{"compound": "BaSr₅Mg₂Ag₄", "space_group": "#139", "method": "hybrid DFT (HSE06)", "formation energy [eV/atom]": -0.15}
{"compound": "CsRb₃Sr₂Ca₂As₄", "space_group": "#42", "method": "DFT (r2SCAN)", "computed band gap [eV]": 1.52}
{"compound": "Ba₂SrCaSb₂", "space_group": "#115", "method": "DFT-PBEsol", "computed band gap [eV]": 0.00}
{"compound": "Cu₅Ga", "space_group": "#65", "method": "DFT (r2SCAN)", "lowest optical phonon at the zone centre (negative if imaginary) [cm⁻¹]": 145.3}
{"compound": "Sr₄Ag₂N", "space_group": "#139", "method": "DFT (r2SCAN)", "density of states within about 0.2 eV of the Fermi level [states/eV per atom]": 0.474}
{"compound": "ordered GaAs₀.₂₅Sb₀.₇₅", "space_group": "#115", "method": "hybrid DFT (HSE06)", "computed smallest direct gap [eV]": 0.696, "lab value": "GaAs0.25Sb0.75 (alloy, F-43m): band gap = 0.68 eV (polycrystal, 300 K, optical)"}
{"compound": "WOCl4", "space_group": "I4", "system": "+1% biaxial strain in the (001) plane", "method": "r2SCAN+rVV10", "remark": "without LO-TO splitting", "highest zone-center phonon [cm-1]": 817}
{"compound": "RbTcF₆", "space_group": "#225", "method": "r2SCAN+rVV10", "remark": "doubtful: the average over energy may be far from the value at the Fermi level itself, and can even change the other way", "density of states within about 0.2 eV of the Fermi level [states/eV per atom]": 2.073}
{"compound": "MgRh₂In", "space_group": "#225", "method": "PET-OMat-S (machine-learned potential)", "formation energy [eV/atom]": -0.53}
{"compound": "wurtzite BAs", "system": "P = 12 GPa", "method": "r2SCAN-L", "volume [Å³/atom]": 12.8, "lab value": "BAs (F-43m) at ambient pressure: volume = 13.63 Å³/atom (diffraction)"}
{"compound": "Rb2SiH6", "space_group": "Fm-3m", "method": "DFT (r2SCAN)", "remark": "without LO-TO splitting", "highest zone-center phonon [cm-1]": 1807, "lab value": "highest zone-centre phonon = 1742 cm⁻¹ (powder, Raman)"}
{"compound": "Cu₂CoBr₄", "space_group": "#121", "method": "r2SCANh", "volume [Å³/atom]": 25.4}
{"compound": "Ta₄Cr₃", "space_group": "#191", "method": "HISS+SOC", "volume [Å³/atom]": 15.2}
{"compound": "AgCuAl6", "space_group": "Fm-3m", "method": "HSE03", "remark": "doubtful", "density of states within about 0.2 eV of the Fermi level [states/eV per atom]": 0.347}
{"compound": "TiPtGa", "space_group": "#194", "method": "optB88-vdW", "formation energy [eV/atom]": -0.81}
{"compound": "Fr₄ZnSb₂", "space_group": "#166", "method": "rVV10", "lowest optical phonon at the zone centre (negative if imaginary) [cm⁻¹]": 18.77}